PtAlSn (space group F-43m)
functional: r²SCAN
theoretical energy gap: 0.00 eV

NiGa2S4 (space group C2)
functional: HSE
theoretical energy gap: 2.03 eV
experimental value: NiGa2S4 (trigonal layered, P-3m1): optical gap 1.5 eV (single crystal, reflectance with Kramers-Kronig analysis)

V2O5 (space group Cc)
functional: GW (G0W0@r2SCAN)
theoretical energy gap: 3.04 eV
experimental value: V2O5 (Pmmn): band gap 2.06 eV (powder, diffuse reflectance)

Rb4Ce3MnS8 (space group R-3m)
functional: HSE
theoretical energy gap: 0.00 eV

Li6FeV3(PO4)6 (space group P1)
functional: r2SCAN+U
theoretical energy gap: 1.18 eV

Na2NpMoO6 (space group P21/c)
functional: r²SCAN
theoretical energy gap: 0.56 eV

NaNpN2 (space group C2/m)
functional: HSE
theoretical energy gap: 2.89 eV

C14H10O4Sn (space group P-1)
functional: HSE
theoretical energy gap: 3.01 eV

Cs2CuPuI6 (space group C2/m)
functional: HSE
theoretical energy gap: 2.57 eV

K2Ag4S3 (space group C2/m)
functional: HSE
theoretical energy gap: 0.88 eV

CaNi5B2 (space group Immm)
functional: r²SCAN
theoretical energy gap: 0.00 eV

β-PtI2 (space group P21/c)
functional: HSE
theoretical energy gap: 1.99 eV

BaMgAg (space group P-62m)
functional: r²SCAN
theoretical energy gap: 0.00 eV

KNd(SO4)2·H2O (space group P21/c)
functional: r²SCAN
remark: 4f levels left out
theoretical energy gap: 6.37 eV

BaCu2GeSe4 (space group I222)
functional: HSE
theoretical energy gap: 0.98 eV
experimental value: BaCu2GeSe4 (P31): band gap 1.91 eV (powder, optical)

Sr2Ag2BiAs (space group P-6m2)
functional: r2SCAN+rVV10
theoretical energy gap: 0.00 eV

InGaUCl6 (space group P-31c)
functional: HSE
theoretical energy gap: 2.45 eV

Sr2AgAuAs2 (space group P-6m2)
functional: HSE
theoretical energy gap: 0.00 eV

Cs2LiZrBr6 (space group R-3m)
functional: r2SCAN+rVV10
theoretical energy gap: 0.53 eV

RbBa2PaS5 (space group Immm)
functional: HSE
theoretical energy gap: 2.53 eV

Li2FeScO4 (space group Imma)
functional: HSE
theoretical energy gap: 3.07 eV

Se2O3F2 (space group P-1)
functional: HSE
theoretical energy gap: 5.14 eV

B8 BaO
functional: GW (G0W0@r2SCAN)
theoretical energy gap: 4.13 eV
experimental value: BaO (Fm-3m): band gap 4.2 eV (single crystal)

Y2MgGeC (space group P4/mmm)
functional: HSE
theoretical energy gap: 0.00 eV